## Mg2CdHgZn2Te6 (space group P2, #3), (001) plane strained biaxially by +2.4%
DFT-PBEsol results
remark: without LO-TO splitting
maximum zone-center phonon frequency (no LO-TO splitting): 251 cm^-1

## zinc oxide, (10-10) plane strained biaxially by +1.2%
DFT (LDA) results
remark: without LO-TO splitting
maximum zone-center phonon frequency (no LO-TO splitting): 544 cm^-1
experiment: unstrained ZnO (P63mc): highest zone-centre phonon 551.7 cm⁻¹ (single crystal, 10 K, inelastic neutron scattering)

## Ti3Mo2 (space group R-3m, #166), (0001) plane strained biaxially by +1%
hybrid DFT (HSE06) results
volume per atom: 16 Å³ per atom

## Mg3Cd3Se5Te (space group P3m1, #156), uniaxially strained by -2.4% along [0001]
DFT (r2SCAN) results
lowest zone-center optical phonon frequency (negative if imaginary): 21.69 cm^-1

## Cs4KNaAt6 (space group C2/m, #12)
DFT (r2SCAN) results
remark: doubtful
directional harmonic mean hole mass ⟨1/mh*⟩⁻¹: 1.355 m0

## Ga2Al4PNAs4 (space group Cm, #8)
DFT (r2SCAN) results
volume per atom: 20 Å³ per atom

## Cs3As (space group Fm-3m)
hybrid DFT (HSE06) results
formation energy: -0.2 eV atom⁻¹

## ordered Cd0.25Zn0.75S0.25Te0.75 (space group Amm2, #38)
hybrid DFT (HSE06) results
computed energy gap: 1.6 eV

## HfVS2Se2 (space group C2/m, #12)
r2SCAN+rVV10 results
calculated density: 5.839 g/cm³
mean distance to the closest neighbouring atom: 2.475 angstrom
unit-cell edge length a: 13.36 angstrom
lattice constant b: 3.521 angstrom
c: 6.124 angstrom
conventional unit cell angle β: 116.9 °

## Mg3Pd6Ag2Au (space group C2/m, #12), (001) plane strained biaxially by +0.8%
hybrid DFT (HSE06) results
volume per atom: 16 Å³ per atom

## scheelite-type barium molybdate (space group I4_1/a, #88)
HSE06+BSE results
binding energy Eb of the lowest-energy direct exciton: 2.029 eV
E_opt (first bright exciton): 3.871 eV
refractive index at 589 nm including excitonic effects: 1.950

## Pb4At5I3 (space group Cm)
rev-vdW-DF2 results
remark: doubtful: it includes the strain energy of another functional's geometry
formation energy: -0.8 eV atom⁻¹

## MoAgPt (space group I4mm, #107), at the lattice parameters of MoRhPt
DFT (r2SCAN) results
ρph(300 K) in the ab plane: 13.44 uOhm cm
c-axis ρe-ph at 300 K: 16.99 uOhm cm
electron-phonon coupling constant λ: 0.410
mean free path of electrons at 300 K: 8.655 nm

## scheelite-type lutetium orthovanadate
DFT-PBEsol results
volume per atom: 11 Å³ per atom
experiment: LuVO4 (I41/amd): volume 12.80 Å³/atom (298 K, diffraction)

## AgZn2InO4 (space group I-42m, #121), -3% strain along [110], no Poisson relaxation
r2SCAN+D4+SOC results
remark: doubtful: the gap is so narrow that the bands may be crossed or inverted
computed Eg^dir: 0.017 eV

## Mg2Zn2STe3 (space group Pmm2)
DFT-PBEsol results
computed Eg^dir: 1.126 eV

## As3PTe6 (space group Pm, #6)
rVV10 results
remark: doubtful: the cell and its end members may not have kept one structure
enthalpy of mixing ΔH_mix from the R-3m end members As2Te3 and P2Te3: -4.857 meV atom⁻¹

## tetragonal silver indium sulfide
PBEsol on HSE06 bands + spin-orbit coupling results
in-plane (ab) hole mobility at 300 K: 31.68 cm²/(V s)
hole mobility along the c axis at 300 K: 53.41 cm²/(V s)
average hole drift mobility in the plane of strain at 300 K: 31.68 cm²/(V s)
hole mobility perpendicular to the strained plane at 300 K: 53.41 cm²/(V s)

## AgScGeO4 (space group I-4, #82), at the lattice parameters of AgAlGeO4
DFT (LDA) results
computed Eg^dir: 2.183 eV

## Pb2F2ClBr (space group P4mm)
DFT-PBEsol results
formation energy: -1.8 eV atom⁻¹

## La3CoAl3Si2 (space group P-62m)
HSE03 results
DOS near EF (about ±0.2 eV): 0.239 states/eV per atom

## ordered Mg0.5Cd0.5S0.5Te0.5 (space group P3m1, #156), +1% strain along [0001], no Poisson relaxation
PBEsol+D3(BJ) results
computed Eg^dir: 0.636 eV

## InGa2P3 (space group Pmm2, #25)
GFN1-xTB (tight binding) results
volume per atom: 23 Å³ per atom

## germanium diselenide (space group C222_1, #20), at the lattice parameters of SiSe2
DFT (r2SCAN) results
remark: without LO-TO splitting
maximum zone-center phonon frequency (no LO-TO splitting): 306 cm^-1